Simulation summary

AgInSeTe (space group No. 160), (112̄0) slab, 8.9 Å film by LDA -> ionization energy 5.3 eV
AlCoMn₂ (space group No. 216) by MS-B86bl -> largest spin moment on one atom 3.559 μB
AlTa₂ (space group No. 141), (001) slab, 12.9 Å film by r2SCAN -> computed band gap 0.0 eV; vs measured: bulk AlTa2 (P42/mnm): band gap = 0 eV (metallic, no gap)
Br₄Cl₄HfZr (space group No. 3) by BEEF-vdW (remark: doubtful) -> mean electron mass 4.21 m_e
AsCuSr (space group No. 187), (112̄0) slab, 4.2 Å film by vdW-DF2 -> electron affinity 3.3 eV
MoTe₂ (space group No. 187), isolated sheet, 2 layers by HISS+SOC -> mean electron mass 0.37 m_e
rock-salt SSc, Zn_Sc defect, 1 in 16 by PBEsol -> density of states within about 0.4 eV of the Fermi level 0.489 states/eV per atom
InPu (space group No. 123), (110) slab, 6.6 Å film by HSE06 -> density of states within about 0.2 eV of the Fermi level 0.507 states/eV per atom, spin polarisation near the Fermi level 52.19 %, largest spin moment on one atom 5.336 μB
CrPSe₄ (space group No. 2), V_Se⁰ defect (site 2 of 4), 36-atom cell by HSE06 -> computed widest gap near the Fermi level 1.346 eV, computed gap between filled and empty levels 1.346 eV, net spin moment of the cell 18 μB, largest spin moment on one atom 3.191 μB
AuP₈Pd₃ (space group No. 148), S_P defect (next to 1 P and 3 Pd), 12.5% S by rev-vdW-DF2 -> density of states within about 0.4 eV of the Fermi level 0.408 states/eV per atom
Au₂Sb (space group No. 194), (112̄0) slab, 4.2 Å film by r²SCAN+SOC (remark: doubtful) -> density of states within about 0.2 eV of the Fermi level 0.540 states/eV per atom
Al₄La₃Si₆ (space group No. 164), V_La⁰ defect (12-fold site), 52-atom cell, from the pure elements by PBEsol (remark: doubtful) -> defect formation energy 4.1 eV
AuIrTi (space group No. 12), Ag_Ir defect, 1 in 12 by HSEsol -> density of states within about 0.4 eV of the Fermi level 0.362 states/eV per atom
Ca3ZnAl3Ge2 (space group P-62m), (10-10) surface, 12.1 Å film by HSE06 -> work function 2.8 eV
Fe₂GeHf (space group No. 225) by MACE-MPA-0 (machine-learned potential) -> lowest optical phonon at the zone centre (negative if imaginary) 185.1 cm⁻¹
Zn4Te3Se (space group R-3m) by HSE06+D3 -> density 5.537 g/cm³, mean distance to the nearest neighbour 2.548 Å, lattice constant a 8.473 Å, lattice constant c 20.93 Å, mean distance from Te to its 4 nearest neighbours 2.681 Å, mean distance from Se to its 4 nearest neighbours 2.509 Å
FeNi₄Pt (space group No. 10) by HSE06 -> net moment 1.2 μB/atom
chalcopyrite CuGaSe₂, Cr_Cu defect, 1 in 8 by vdW-DF2 -> net spin moment of the cell 4.926 μB, largest spin moment on one atom 4.102 μB
BLiS₂ (space group No. 122) by PBEsol -> volume 14 Å³/atom
InZnZr₂ (space group No. 47), (110) slab, 5.0 Å film by WC -> work function 4.2 eV
Au₅Ta (space group No. 123), (110) slab, 6.2 Å film by PBEsol -> work function 4.9 eV
CsFH₂Na₂ (space group No. 71), (010) slab, 4.6 Å film by HISS+SOC -> computed band gap 4.5 eV
Hf6Al2N (space group Fm-3m), neutral H interstitial, 36-atom cell, from the pure elements by r²SCAN-L (remark: doubtful: it includes the strain energy of another functional's geometry) -> defect formation energy -0.5 eV
AsNi₅Zr (space group No. 123), Ni_Zr⁰ defect, 28-atom cell, from the pure elements by optB86b-vdW (remark: doubtful: it includes the strain energy of another functional's geometry) -> defect formation energy 2.0 eV
Al₄Co₂NiRh (space group No. 166), (101̄0) slab, 4.7 Å film by PBEsol (remark: doubtful) -> work function 4.6 eV
Co4Pd3 (space group Immm) by MACE-MPA-0 (machine-learned potential) -> energy of formation 0.0 eV/atom
PdSiTi (space group No. 62), (010) slab, 3.7 Å film by PBEsol+DMFT -> largest lasting moment of a d shell in the paramagnet 0.231 μB, largest instantaneous moment of a d shell 1.633 μB, mass enhancement of the quasiparticles 1.214
AlAu (space group No. 193), (0001) slab, 9.5 Å film by PBEsol -> density of states within about 0.2 eV of the Fermi level 0.307 states/eV per atom
PtZn₃ (space group No. 139), (100) slab, 9.5 Å film by r²SCAN+SOC (remark: doubtful: it includes the strain energy of another functional's geometry) -> surface energy 1.4 J/m2
shcherbinaite (O₅V₂), Ru_V defect, 1 in 8 by r2SCAN -> computed widest gap near the Fermi level 0.906 eV, computed gap between filled and empty levels 0.649 eV; vs measured: undoped O5V2 (orthorhombic layered (Pmmn)): optical gap = 2.38 eV (optical reflectance)
GaGe₄La₂Zn₃ (space group No. 115), Ga_Ge⁰ defect (site 2 of 3), 30-atom cell by r2SCAN -> mean outward shift of the defect site's first shell of neighbours -0.012 Å, largest shift of a host atom 0.057 Å
AlInSe₂ (space group No. 9), S_Se defect (site 2 of 2), 1 in 16 by HSE06 -> computed widest gap near the Fermi level 1.180 eV, computed gap between filled and empty levels 1.180 eV